DFT results

Formula & Space group & Case & Functional & Result & experimental value \\
\hline
stishovite (SiO2) & P42/mnm & +1% uniaxial strain along [110] & PBEsol+D3(BJ) & calculated E$_g$ 5.24 eV & unstrained SiO2 (P42/mnm): optical gap = 8.75 eV (single crystal, 290 K, optical absorption threshold) \\
NiGa$_2$ & #164 & - & DFT (PBEsol) & DOS within ~0.2 eV of E$_F$ 0.429 states/eV per atom & - \\
marcasite-type RuAs$_2$ & - & +1% biaxial strain in the (001) plane & DFT (PBEsol) & a 5.486 Å; lattice parameter b 6.233 Å; unit-cell parameter c 2.951 Å; calculated density 8.259 g/cm3; average nearest-neighbor distance ⟨d$_{NN}$⟩ 2.458 Å; minimum first-shell distance around Ru 2.458 Å & RuAs2 (Pnnm): a = 5.41, b = 6.17 Å (on the paper's own axes); unstrained RuAs2 (anduoite (marcasite type), Pnnm): density = 8.25 g/cm³ \\
wurtzite BN & - & -1.2% biaxial strain in the (10-10) plane & DFT (PBEsol) & volume per atom 5.8 Å^3/atom & unstrained BN (F-43m): volume = 5.91 Å³/atom (diffraction) \\